Compound  Space group  System  Functional  Result  experiment
NiCuSn2  P-3m1  -  PBEsol  D(E) averaged from about 0.2 eV below to about 0.2 eV above EF 0.389 states/eV per atom; avg. Fermi velocity vF 8.693 10⁵ m/s  -
InCuO3  R3m, #160  -  CHGNet 0.3.0 (machine-learned potential)  average volume per atom 11.7 A^3/atom  -
Fe2RhCo  Cmmm  +1.5% biaxial strain in the (100) plane, other dimensions held  PBEsol  mean nearest-neighbor separation 2.494 Å; smallest first-neighbour distance of rhodium 2.550 Å; maximum first-shell bond length around rhodium 2.920 Å  -
columbite-type SnO2  -  -  rigid-ion Morse (force field)  G_VRH 110.4 GPa; VRH Young's modulus 281.5 GPa; νH 0.275; polycrystalline longitudinal sound velocity 7.107 km/s; transverse sound velocity vt of the polycrystalline aggregate 3.960 km/s; ΘD (elastic) 575.9 K  SnO2 (P42/mnm): Young's modulus = 236 GPa (298 K), Poisson's ratio = 0.29 (298 K), transverse speed of sound = 3.809 km/s (single crystal, Voigt-Reuss-Hill average of ultrasonic elastic constants); SnO2 (rutile, P42/mnm): shear modulus = 101.8 GPa, longitudinal speed of sound = 7.02 km/s, Debye temperature = 563 K